K3(CO3)F (R-3c): calculated and measured properties

Volume
- calculated, DFT-PBE: 16.97 Å³/atom
- calculated, MACE-MPA-0 (machine-learned potential): 17.12 Å³/atom
- calculated, DFT (r2SCAN): 16 Å³/atom
- calculated, PBE0: 16.53 Å³/atom
- lab: 16.27 Å³/atom (diffraction)

Lattice constant c
- calculated, DFT-PBE: 16.41 Å
- lab: 16.392 Å (diffraction)

Lattice constant a
- calculated, DFT-PBE: 7.57 Å
- lab: 7.418 Å (diffraction)